compound  symmetry  case  experiment  theory  remark  result
RuAl2  I4/mmm  (110) surface, 13.3 Å film  -  WC  -  workfunction 4.5 eV
Ag2Ni3Sn2  Cm  (010) surface plane, 10.0 Å film  -  DFT-PBEsol  -  density of electronic states g(E) within roughly 0.2 eV on either side of the Fermi level 0.651 states/eV per atom
3R-MoS2  R3m  sheet, 2 layers  -  PBE+D2  doubtful  CBM effective mass 0.78 m_0
In2GaAlN4  P3m1  (11-20) surface plane, 8.4 Å film  -  DFT-PBE  -  surface energy per unit area 1.2 J/m2
Pd2SiGe  Pmc21  (010) surface plane, 6.2 Å film  -  SevenNet-0 (machine-learned potential)  -  surface energy per unit area 1.2 J/m2
Pd3SeS5  -  two-dimensional (2D) nanosheet  -  DFT-r2SCAN  doubtful  VBM depth below vacuum 6.6 eV
NbC (niobium monocarbide)  F-43m  (110) surface plane, 6.8 Å film  NbC (Fm-3m): work function = 4.1 eV  DFT-PBE  -  workfunction 3.9 eV
ceria (cerium dioxide)  -  neutral native O interstitial, 24-atom cell  undoped CeO2 (fluorite, Fm-3m): band gap = 3.2 eV (single crystal, UV-visible absorption)  DFT-HSE06  -  calculated width of the largest electronic gap close to E_F 3.277 eV; calculated HOMO-LUMO gap 3.277 eV
ilmenite zinc metastannate  -  -  -  DFT-PBEsol  -  cell volume per atom 11 Å3/atom
NbTaC  P3m1  (11-20) surface plane, 6.3 Å film  -  DFT-r2SCAN  -  density of electronic states g(E) within roughly 0.2 eV on either side of the Fermi level 0.859 states/eV per atom
TaMoN2  -  film, in (10-10) orientation,, about 7 Å thick  -  PW91  -  density of electronic states g(E) within roughly 0.2 eV on either side of the Fermi level 0.445 states/eV per atom
Y4Sb2S3  P-6m2  -  -  optB88-vdW  -  cell volume per atom 28 Å3/atom
InGaPAs  Pmm2  -  -  DFT-r2SCAN  -  shear modulus (VRH average) 39.62 GPa; modulus of elasticity (Hill average) 100.0 GPa; Hill-averaged Poisson ratio 0.262; isotropic aggregate V_P 4.963 km/s; polycrystalline transverse sound velocity 2.818 km/s; elastic-constant Debye temperature T_D 322.6 K
Si7Ge  P-43m  -  -  vdW-DF-cx  -  calculated width of the largest electronic gap close to E_F 0.371 eV; calculated HOMO-LUMO gap 0.371 eV
ZrWCS  P-6m2  substitutional Br on the S site (next to 6 Zr), 1 in 8  -  DFT-PBEsol  -  unit cell dimension a 3.306 Å; unit cell dimension c 11.77 Å; average distance from the impurity site to the 6 nearest atoms 2.761 Å; volume change per atom 1.149 %
In2GaAs2Sb  P3m1  (11-20) surface plane, 8.6 Å film  -  DFT-PBEsol  -  calculated E_g (direct) 0.852 eV
alpha-tin monoxide  P4/nmm  two-dimensional (2D) nanosheet, 2 layers  SnO (P4/nmm): ionisation energy = 4.65 eV (film, p-type, measured in air, photoelectron spectroscopy in air)  DFT (LDA)  -  VBM depth below vacuum 4.6 eV
BaSrHfZrO6  I-4  (100) surface plane, 8.8 Å film  -  revTPSS  -  VBM depth below vacuum 5.7 eV
BiSbSeTe2  R3m  two-dimensional (2D) nanosheet, 3 layers  -  optB88-vdW  doubtful  E_vac − E_CBM 4.4 eV
MgZnSe2  P3m1  -  -  HSE06@PBE  -  calculated E_g (direct) 2.643 eV
Ge2N2O  Imm2  -  -  DFT-PBE  -  calculated bandgap 2.4 eV
VGeSi  F222  -  -  DFT-PBEsol  -  density of electronic states g(E) within roughly 0.2 eV on either side of the Fermi level 0.623 states/eV per atom
ZrSSe  P3m1  sheet, 3 layers  -  SCAN  doubtful  E_vac − E_CBM 5.4 eV
BaCd2Sb2  P-3m1  (10-11) surface plane, 7.3 Å film  -  DFT-PBEsol  -  average nearest-neighbor distance 2.910 Å; slab thickness between the outermost nuclei 4.462 Å; closest atom–atom distance 2.754 Å
WGe2 (tungsten digermanide)  Immm  under +0.8% of biaxial strain in the (100) plane  -  DFT-r2SCAN  -  density of electronic states g(E) within roughly 0.4 eV on either side of the Fermi level 0.255 states/eV per atom
Pb2SSe  R-3m  (11-20) surface plane, 8.5 Å film  -  DFT-PBEsol  -  VBM depth below vacuum 4.7 eV
Li3Al2  R-3m  (0001) surface plane, 14.1 Å film  -  DFT-PBE  -  average nearest-neighbor distance 2.700 Å; slab thickness between the outermost nuclei 12.87 Å; closest atom–atom distance 2.677 Å
PtPd2  P-3m1  substitutional Ru on the Pd site (next to 12 Pd), 1 in 16  -  DFT (LDA)  doubtful  density of electronic states g(E) within roughly 0.4 eV on either side of the Fermi level 1.565 states/eV per atom
B2 LuIr  -  neutral vacant Ir site, 32-atom cell, Ir-rich  -  SevenNet-l3i5 (machine-learned potential)  -  E_form 1.3 eV
C15 YIr2  Fd-3m  Hf substituting for Y, 1 in 8  -  MS2  -  density of electronic states g(E) within roughly 0.4 eV on either side of the Fermi level 0.762 states/eV per atom
cubic indium nitride  -  (110) surface plane, 7.1 Å film  InN (P63mc): electron affinity = 5.8 eV (approximate value)  r2SCAN+D3(BJ)  -  E_vac − E_CBM 4.6 eV
ScNi2Si2  I4/mmm  -  -  DFT-PBE  -  density of electronic states g(E) within roughly 0.4 eV on either side of the Fermi level 0.644 states/eV per atom